When trigonal HfZrSe2Te2 (#164) (+0.5% biaxial strain in the (0001) plane) is calculated with r2SCAN+D3(BJ), the strain energy is 0.350 meV per atom and the avg. in-plane stress (+ = tension) is 0.516 GPa.
As measured, Fe2CoSi (F-43m) has a saturation moment per atom of 1.22 μB (polycrystal, 5 K, SQUID magnetometry at 5 T). We ran SCAN on XA-type Fe2CoSi and found that its net magnetization is 1.25 μB per atom.
We ran DFT (PBEsol) on tetragonal Sr2RhMnN (#123) and found that its mean density of states in a window of roughly ±0.2 eV centred on E_F is 0.744 states/eV per atom, its spin polarization ratio near the Fermi energy is -39.70 %, its arithmetic mean of the Voigt and Reuss shear moduli is 34.08 GPa, its E_Hill is 87.13 GPa, its C11 is 106.1 GPa and its C12 is 13.61 GPa.
As measured, UNi5 (F-43m) has a = 6.78 Å (UNi5 type (AuBe5 type), cubic, X-ray diffraction) and a density of 11.31 g/cm³ (face-centered cubic). When AuBe5-type UNi5 is calculated with DFT (r2SCAN), the a-axis length is 6.696 Å, the density ρ is 11.76 g/cm^3, the average nearest-neighbor distance is 2.492 Å, the min. U–1NN distance is 2.778 Å and the maximum distance from U to its first-shell neighbors is 2.899 Å.
When tetragonal Mn2AlPt (#123) is calculated with LAK (remark: not the ground state), the net magnetization is 1.88 μB per atom.
When CaSnI4 (C2/m) is calculated with rev-vdW-DF2, the B_0 is 14 GPa.
We ran RS-DDH on pyrite-type ZnO2 (+3% uniaxial strain along [111]) and found that its computed lowest direct bandgap is 5.181 eV.
We ran HSE06@PBE on Ta3N5 (Cmcm) (+1.5% uniaxial strain along [100]) and found that its computed lowest direct bandgap is 2.603 eV.
When Fe2InN (P63/mmc) is calculated with v2-sregTM, the computed energy gap is 0.00 eV.
When CuIrAl10 (Pmmm) (+6.75% shear strain between [010] and [001]) is calculated with DFT (LDA), the mean density of states in a window of roughly ±0.4 eV centred on E_F is 0.340 states/eV per atom.
We ran r2SCAN+rVV10 on NaCuCdS2 (P3m1) (at 6 GPa) and found that its electron effective mass m* is 0.21 m_0.
When rhombohedral TlAgMnSnI6 (#146) is calculated with PBEsol+SOC, the net magnetization is 0.50 μB per atom.
We ran SevenNet-0 (machine-learned potential) on orthorhombic Sn4C3O (#65) (remark: doubtful: it relaxed to a cell whose proportions differ from the given one's by over 8%) and found that its arithmetic mean of the Voigt and Reuss shear moduli is 28.81 GPa, its E_Hill is 79.10 GPa, its ν_H is 0.373, its longitudinal wave speed c_L in a polycrystal is 4.399 km s⁻¹, its S-wave velocity of the polycrystalline material is 1.980 km s⁻¹ and its Debye temperature from elastic constants is 270.3 K.
When tetragonal Mn2P (#140) is calculated with MACE-MPA-0 (machine-learned potential), the frequency of the lowest Γ-point optical mode (negative values denote imaginary frequencies) is 123.8 1/cm.
We ran hybrid DFT (HSE06) on monoclinic Ba2MnB2O6 (#12) (spins ferromagnetic) (remark: doubtful: it includes the strain energy of another functional's geometry) and found that its E_form is -2.74 eV/atom.
When triclinic MgGaAlSe2TeS (#1) (P1 order with 50% unlike pairs) is calculated with hybrid DFT (HSE06), the relative energy taking the P1 atomic ordering with 100% unlike-species pairs as zero is 8.394 meV per atom.